First-principles data

ordered PbS₀.₂₅Se₀.₂₅Te₀.₅ (#12)
functional: DFT-LDA
V/N: 28.8 Å3/atom

Sc2GaAlN4 (P3m1), -0.8% biaxial strain in the (0001) plane
functional: CHGNet 0.3.0 (machine-learned potential)
V/N: 12.7 Å3/atom

ordered Sr₀.₅Ca₀.₅CuSe₂ (#123)
functional: GGA-PBE
V/N: 24.4 Å3/atom

WCo3 (Pm-3m)
functional: EAM (force field)
V/N: 12.3 Å3/atom
experiment: WCo3 (P63/mmc): volume = 11.69 Å³/atom (diffraction)

CoNiCu (#156), ε_biax = -1.5% in the (101̄0) plane
functional: PET-OMat-S (machine-learned potential)
V/N: 10.9 Å3/atom

rock-salt ZrN
functional: GGA-PBE
V/N: 12.2 Å3/atom
experiment: volume = 11.99 Å³/atom (diffraction)

ScTaO₄ (#115)
functional: GGA-PBE
V/N: 10.8 Å3/atom

rock-salt AgCl, ε_[001] = +1.5%, uniaxial
functional: GFN1-xTB (tight binding)
V/N: 21.9 Å3/atom
experiment: unstrained AgCl (Fm-3m): volume = 21.33 Å³/atom (diffraction)

Bi2SbS3 (P-3m1)
functional: GGA-PBE
V/N: 25.1 Å3/atom

Sc5Al3N8 (R-3m), at 12 GPa
functional: PET-MAD-S 1.6 (machine-learned potential)
V/N: 9.6 Å3/atom

Nb (Im-3m)
functional: r²SCAN
V/N: 18.1 Å3/atom
experiment: volume = 18.56 Å³/atom (diffraction)

Li2TaNbO6 (Fm-3m), at 7.5 GPa
functional: r²SCAN
V/N: 11.8 Å3/atom

Sb₂Te₃ (#166), pressure: 3 GPa
functional: CHGNet 0.3.0+D3(BJ) (machine-learned potential)
V/N: 29.6 Å3/atom
experiment: Sb2Te3 (R-3m) at ambient pressure: volume = 31.24 Å³/atom (diffraction)

ordered K₀.₅Li₀.₅MnO₂ (#25)
functional: SevenNet-0 (machine-learned potential)
V/N: 12.6 Å3/atom

ThB₆ (#221), ε_biax = -1.6% in the (001) plane
functional: r²SCAN+SOC
V/N: 9.6 Å3/atom
experiment: unstrained ThB6 (Pm-3m): volume = 9.80 Å³/atom (diffraction)

Pt (Fm-3m), at 6 GPa
functional: MACE-MPA-0 (machine-learned potential)
V/N: 15.4 Å3/atom
experiment: Pt (Fm-3m) at ambient pressure: volume = 15.09 Å³/atom (diffraction)